Computed values

r2SCAN gives Br incorporated on the O sublattice (next to 1 Sn and 2 Ti) in Sn2TiO4 [P4_2/mbc] (1 out of 16) a total spin magnetic moment of the cell of 1 Bohr magnetons and a largest local spin magnetic moment μ_spin of 0.358 Bohr magnetons. SevenNet-0 (machine-learned potential) gives MnPt4Co4 [I4/mmm] a bulk modulus K of 188 GPa. HSE06 predicts that Zr4Ag3 [I4/mmm] (remark: doubtful: it includes the strain energy of another functional's geometry) has a heat of formation of -0.1 eV per atom. r2SCAN gives Mn3CrCo4Ge4 [C2/m] a heat of formation of -0.2 eV per atom. HISS predicts that the (10-10) beta1-K2UF6 surface (22.7 Å thick layer) has a largest local spin magnetic moment μ_spin of 1.707 Bohr magnetons. HSE03 gives Au substituting for Zn in Zr5ZnSn3 [P63/mcm] (1 in 4) a mean density of states in a window of roughly ±0.4 eV centred on EF of 0.634 states/eV per atom. SCAN+rVV10 predicts that Nb incorporated on the Ti sublattice in Hf2ZrTiO8 [P-42m] (1 out of 4) has a total spin magnetic moment of the cell of 1 Bohr magnetons and a largest local spin magnetic moment μ_spin of 0.760 Bohr magnetons. HLE16 gives the (1 1 0) Cu2HfSe3 surface [C2/m] (11.2 Å thick layer) a conduction band minimum below the vacuum level of 5.6 eV. PBEsol gives CsKMg2SbAs [Imm2] an average electron effective mass of 0.14 mₑ. r2SCAN gives the (11-20) PbSnPo2 surface [R-3m] (6.9 Å thick layer) a nearest-neighbor distance averaged over all atoms of 3.201 Å, a slab thickness between the outermost nuclei of 4.523 Å and a shortest interatomic distance of 3.163 Å. HSE06 gives Te substituting for S (site 1 of 3) in Zn2SSe [Pmm2] (1 in 6) (remark: doubtful: it includes the strain energy of another functional's geometry) a substitution energy E_sub of 0.9 eV. GAM gives the (0001) surface of Au2Zn3 [P-3m1] (10.6 Å film) a calculated energy band gap of 0.0 eV. HSE06 gives the (1 0 0) BeAg2SnTe4 surface [I-42m] (9.1 Å thick layer) (remark: doubtful: it includes the strain energy of another functional's geometry) a surface energy of 0.4 J m⁻². optB88-vdW predicts that neutral interstitial Cu in Cs2PdSeTe [Imm2] (35-atom supercell, elemental reference states) (remark: doubtful: it includes the strain energy of another functional's geometry) has a formation energy of 1.8 eV. r2SCAN predicts that the (11-20) InGaNAs surface [R3m] (5.6 Å thick layer) has a surface energy of 0.5 J m⁻². HSE06 gives the (1 0 0) AlBP2 surface [Pmn2_1] (15.5 Å thick layer) an ionization energy of 5.5 eV. N12 gives the (0 1 0) Ba2GeO2S2 surface [P2_1/m] (6.1 Å thick layer) (remark: doubtful: it includes the strain energy of another functional's geometry) a surface energy of 0.2 J m⁻². HSE06 gives InGaTe [P3m1] (remark: doubtful: it includes the strain energy of another functional's geometry) a heat of formation of -0.2 eV per atom. PET-OMAD-S (machine-learned potential) gives the (110) surface of TaMo3 [Fm-3m] (11.2 Å film) a surface energy of 3.0 J m⁻². LDA predicts that the (11-20) surface of In3GaPAs3 [P3m1] (10.5 Å film) has a calculated energy band gap of 0.9 eV. HSE06 gives Zn incorporated on the Cu sublattice (site 2 of 2) in famatinite Cu3SbS4 (1 out of 12) (remark: doubtful: a missing or small moment may come from starting with too little spin, or none) a mean density of states in a window of roughly ±0.4 eV centred on EF of 0.182 states/eV per atom. PBEsol gives Hf incorporated on the Ta sublattice (14-fold site) in Ta5Al3 [Fmmm] (1 out of 20) a mean density of states in a window of roughly ±0.4 eV centred on EF of 0.528 states/eV per atom. HSE06 predicts that the (1 0 0) HgZn4S3Se2 surface [Imm2] (7.9 Å thick layer) has an ionization energy of 6.3 eV. PBEsol gives double perovskite La2CoPtO6 a largest local spin magnetic moment μ_spin of 2.354 Bohr magnetons. Experiment gives it an ordered moment of 2.8 μB (monoclinic double perovskite, for Co, 12 K, neutron powder diffraction). r2SCAN predicts that the (0 1 0) Sc6Ge2PTe3 surface [C2/m] (11.8 Å thick layer) has a nearest-neighbor distance averaged over all atoms of 2.719 Å, a slab thickness between the outermost nuclei of 10.34 Å and a shortest interatomic distance of 2.558 Å. r²SCAN+D3(BJ) predicts that Sb substituting for Te (site 3 of 3) in Cd4ZnSe2Te3 [C2] (1 in 9) (remark: doubtful: the moment doesn't fit the electron count, so bands are partly filled on this k-mesh) has a total spin magnetic moment of the cell of 0.751 Bohr magnetons and a largest local spin magnetic moment μ_spin of 0.172 Bohr magnetons. LDA gives Bi incorporated on the Al sublattice in cubic double perovskite Sr2AlTaO6 (1 out of 4) (remark: doubtful: it includes the strain energy of another functional's geometry) a substitution energy E_sub of 9.1 eV. r2SCAN predicts that neutral interstitial Sb in InB4PSb4 [I-4] (simulation box of 30 atoms) has a largest atomic shift in the host crystal of 1.785 Å. HSE06 gives P substituting for Sb in Ca4InSb [P4/mmm] (1 in 4) a mean density of states in a window of roughly ±0.4 eV centred on EF of 0.247 states/eV per atom. GFN1-xTB (tight binding) gives ordered Zr0.25Ti0.75Se2 [P-3m1] (remark: doubtful: it relaxed to a cell whose proportions differ from the given one's by over 8%) a mean density of states in a window of roughly ±0.4 eV centred on EF of 1.595 states/eV per atom and a highest Gamma-point phonon wavenumber of the calculated cell of 249.9 cm^-1. PET-OMat-S (machine-learned potential) predicts that Nb incorporated on the Cu sublattice (site 2 of 2) in Cu3AsSe4 [I-42m] (1 out of 15) has a substitution energy E_sub of -0.6 eV. r²SCAN+SOC predicts that the (1 0 0) CaSn2Te3 surface [Immm] (11.2 Å thick layer) has an ionization energy of 4.2 eV.